DFT results

- GeSi3 in R3m, +1.5% biaxial strain in the (0001) plane: Tersoff (force field) (remark: without LO-TO splitting) highest phonon wavenumber at q = 0 (without LO–TO splitting) 503 cm⁻¹ [experiment: Si0.75Ge0.25 (diamond-type random alloy, Fd-3m): highest zone-centre phonon 502 cm⁻¹ (film, 300 K, Raman scattering)]
- W3Ag in R-3m: LDA (VWN) DOS within ~0.2 eV of EF 0.580 states/eV per atom, Fermi velocity averaged over the Fermi surface 4.832 10⁵ m/s